CdHgZn2S4 (P3m1), (0001) in-plane biaxial strain of +2% by HSE06@PBE -> theoretical band gap 1.68 eV
CaGeBr5Cl, sheet by HSE06@PBE -> theoretical band gap 2.92 eV
hexagonal diamond elemental silicon by DFT-PBEsol -> theoretical band gap 0.30 eV; vs expt.: band gap = 1.2 eV (4-layer polytype, optical transmission)
L12 AgAu3 (Pm-3m) by DFT-PBE -> theoretical band gap 0.00 eV
ScLaBiFeO6 (R3), (0001) in-plane biaxial strain of +0.8% by DFT-PBEsol -> theoretical band gap 0.81 eV
niobium-three-tin (Nb3Sn) (Pm-3m), under an applied pressure of 3 GPa by DFT (r2SCAN) -> theoretical band gap 0.00 eV; vs expt.: Nb3Sn (phase not stated) at ambient pressure: band gap = 0 eV (a metal, no gap)
cubic strontium titanium trioxide (Pm-3m), (110) in-plane biaxial strain of +1.6% by DFT-PBE -> theoretical band gap 1.77 eV; vs expt.: unstrained SrTiO3 (perovskite, Pm-3m): band gap = 3.3 eV
ZnO (P63/mmc) by GW (G0W0 from PBE) -> theoretical band gap 1.93 eV; vs expt.: ZnO (P63mc): band gap = 3.4 eV (298 K)
hafnium nitride bromide (HfNBr), ultrathin sheet by HSE06@PBE -> theoretical band gap 3.32 eV
α-germanium(II) telluride (R3m), (11-20) in-plane biaxial strain of -0.8% by DFT (LDA) -> theoretical band gap 0.26 eV; vs expt.: unstrained GeTe (R3m): optical gap = 0.8 eV (crystalline, approximate absorption edge, probably Burstein-shifted above the true gap)
La2ScTaO7 (Cmmm), constrained to the La2YTaO7 lattice by DFT-PBE -> theoretical band gap 2.62 eV
Cu2CdSnO4 (P312), +3% equibiaxial strain in (10-10), other strain components zero by DFT (r2SCAN) -> theoretical band gap 0.00 eV
hafnium zirconate (HfZrO4) (Pc), +1% equibiaxial strain in (001), other strain components zero by HSE06@PBE -> theoretical band gap 5.87 eV
wurtzite InSb (P63mc) by r2SCANh -> theoretical band gap 0.16 eV; vs expt.: InSb (ZnS type, F-43m): band gap = 0.17 eV (298 K)
RbAgO (I4/mmm) by HSE06@PBE -> theoretical band gap 2.98 eV
PbCdS2 (Cm) by DFT-PBEsol -> theoretical band gap 0.85 eV